Simulation summary

formula	symmetry	case	expt.	theory	remark	result
La4Ti3O12	P-1	-	La4Ti3O12 (R-3): volume = 12.33 Å³/atom (diffraction)	a learned potential, on a structure that the potential relaxed and DFT didn't	-	volume by a learned potential, on a structure that it relaxed and DFT didn't 12.91 Å³ per atom; formation energy by a learned potential, on a structure that it relaxed and DFT didn't -3.623 eV per atom; energy above rivals by a learned potential, on a structure that it relaxed and DFT didn't 52 meV per atom
Bi12AuTa3O28	P1	-	-	HSE06	-	calculated band gap 1.79 eV
LiSr4BiTe3	Pmmn	-	-	r2SCAN	-	density 4.97 g/cm³; energy above competing phases 38 meV/atom; cohesive energy 3.64 eV/atom
SrSc2Zr2Sb2S	I4/mmm	-	-	r2SCAN	-	density 5.47 g/cm³; energy above competing phases 39 meV/atom; cohesive energy 4.87 eV/atom; states at Fermi level 0.69 per eV per atom
ordered HgTe0.2S0.8	I-4	-	-	the study of doping limits (r2SCAN+rVV10, against HSE06's band edges)	-	p-type doping limit above the valence-band top 0.09 eV; n-type doping limit below the conduction-band bottom -0.92 eV
tetragonal BiOCl	P4/nmm	(001) surface	-	r2SCAN	-	ionization potential 7.78 eV
IrCuAl2	Fm-3m	-	-	r2SCAN+rVV10	-	energy above competing phases 86 meV/atom; states at Fermi level 0.34 per eV per atom
Sr3SbI3	I4132	-	-	r2SCAN	-	volume 43.2 Å³ per atom
ZnInAl4As5Te	Pmn21	-	-	derived from a search for surface states (r2SCAN)	-	share of the crystal's semilocal gap that the face keeps 98 %
CdGeI4	P-3m1	hydrogen interstitial (H_i)	-	r2SCAN+rVV10, against HSE06's band edges	-	defect's donor level, below the conduction-band bottom 1.50 eV; defect's acceptor level, above the valence-band top 1.16 eV; defect's deepest level, from the nearer band edge 1.16 eV; formation energy of interstitial H⁺ at the valence-band top 0.73 eV
FeNiGa	P-3m1	-	-	r2SCAN	-	volume 11.9 Å³ per atom
CO2	R-3m	-	-	r2SCAN	-	electronic permittivity by r2SCAN 2.02
Nb3Te	Pm-3n	interstitial O	-	r2SCAN	in a cell of 16 atoms	binding energy of one added O atom 2.41 eV; volume that one added O atom takes up 12.6 Å³
Ru3GeSi2	Pmma	-	-	r2SCAN	-	net magnetic moment 0.00 μB per atom
Fe6Co5Si	Imm2	-	-	r2SCAN	-	shear modulus 122 GPa; Young's modulus 307 GPa
Y3Tl2C2	R-3m	-	-	r2SCAN	-	density 7.51 g/cm³; energy above competing phases 86 meV/atom; cohesive energy 4.94 eV/atom; states at Fermi level 0.46 per eV per atom
Ta11Ru6Hg2 (010)	Cmmm	-	-	the study of adsorption in HSE06+D4 (starting from r2SCAN's structures)	-	adsorption energy of O by HSE06+D4 2.35 eV
HfRh3	Pm-3m	-	-	r2SCAN	-	formation energy -0.78 eV per atom
La2IrO6	P21/c	-	-	PET-OMat corrected by r2SCAN, by classical dynamics	-	activation energy of O's diffusion with 2% of its sites empty, in dynamics under a potential corrected by DFT 0.82 eV; log10 of O's tracer diffusion coefficient (or its upper limit) at 1200 K with 2% of its sites empty, in dynamics under a potential corrected by DFT -8.09 cm²/s; log ionic conductivity of O (or its upper limit) at 1200 K with 2% of its sites empty -3.41 log₁₀ of S/cm
Sc5O2N3	Immm	-	-	r2SCAN	-	volume 11.2 Å³ per atom
SrCu9Si4 (001)	I4/mcm	-	-	r2SCAN	-	work function 3.15 eV
AuSc2GaO5	P-6m2	-	-	r2SCAN	-	volume 12.3 Å³ per atom
Pb16PdZr3Ti12O48	I4mm	-	-	r2SCANh	-	volume 13.1 Å³ per atom
RbY2AgSe4	Cmcm	-	-	r2SCAN+rVV10	-	formation energy -1.72 eV per atom
Li7Ti12CuB32Cl	R3m	-	-	r2SCAN	-	bulk modulus 101 GPa
NbAlB4	P6/mmm	-	-	r2SCAN	-	volume 8.9 Å³ per atom
Ac3AlO6	P21/c	-	-	r2SCAN	-	volume 15.3 Å³ per atom
ScZrBi2	P-6m2	-	-	r2SCAN+rVV10	-	net magnetic moment 0.00 μB per atom
paracelsian (BaAl2Si2O8)	-	(110)-oriented surface	-	r2SCAN	-	surface energy 1.17 J/m²
CsPdSe	P21/c	-	-	r2SCANh	-	calculated band gap 0.78 eV
CuZn7Al7GeP8S8	Cm	-	-	r2SCANh	-	calculated band gap 1.63 eV
Ce2Os3Si (01-12)	R-3m	-	-	r2SCAN	-	surface energy 1.60 J/m²